Rb2HSeI in P2_1/m | r2SCAN | formation enthalpy -1.23 eV atom⁻¹
L12 FePd3 in Pm-3m, at 5 GPa | MEAM (force field) (remark: without LO-TO splitting) | highest optical phonon frequency at Γ 212 1/cm
LaHS2 in P2_1/m, -2% [100] uniaxial strain | HSE06 | minimum optical phonon frequency ω_min at the Γ point (imaginary modes negative) 68.99 1/cm
MgHfIrIn in F-43m | PBEsol (remark: doubtful) | ε(0) 34.8
Ba2BiNbO6 in C2/m | optB86b-vdW | theoretical smallest direct gap 2.097 eV; vs measured: Ba2BiNbO6 (double perovskite, R-3): smallest direct gap = 3.24 eV (film, UV-vis transmission and reflection)
Cu4Hg2SiGeS8 in Pm | PBEsol+U (remark: doubtful: it includes the strain energy of another functional's geometry) | alloy formation enthalpy from the Pmn21 parent compounds Cu2HgSiS4 and Cu2HgGeS4 0.881 meV/atom
In2Ga3AlP6 in P3m1 | MS1 | V/N 22.4 Å3/atom
ZnAlBO4 in I-4, at p = 4 GPa | PET-MAD-S 1.6 (machine-learned potential) | V/N 9.8 Å3/atom
CaAg4Zn2 in I4/mmm | WC | V/N 17.8 Å3/atom
rutile RuO2 | HSE12s | density of states within about 0.2 eV of the Fermi energy 0.128 states/eV per atom
LaYPtPd in Amm2 | AM05 | V/N 23.0 Å3/atom
BeO in P6_3/m, at p = 3 GPa | r2SCAN | V/N 8.0 Å3/atom; vs measured: BeO (P63mc) at ambient pressure: volume = 6.90 Å³/atom (diffraction)
ordered ZnTe0.2Se0.8 in Immm | PBEsol (remark: without LO-TO splitting) | highest optical phonon frequency at Γ 181 1/cm
InS in R-3m, -2% biaxial strain parallel to (0001) | rev-vdW-DF2 | theoretical bandgap 0.92 eV; vs measured: unstrained InS (orthorhombic, Pnnm): band gap = 2.07 eV (4.2 K)
GeSc2SeTe3 in R3m | SCAN (remark: doubtful: it includes the strain energy of another functional's geometry) | formation enthalpy -1.04 eV atom⁻¹
CdS in P4_2/mnm, -2.4% [110] uniaxial strain | r²SCAN+D4 (remark: without LO-TO splitting) | highest optical phonon frequency at Γ 319 1/cm; vs measured: CdS (F-43m): highest zone-centre phonon = 246 cm⁻¹ (film, 4.1 nm, 100 K, in situ resonant Raman)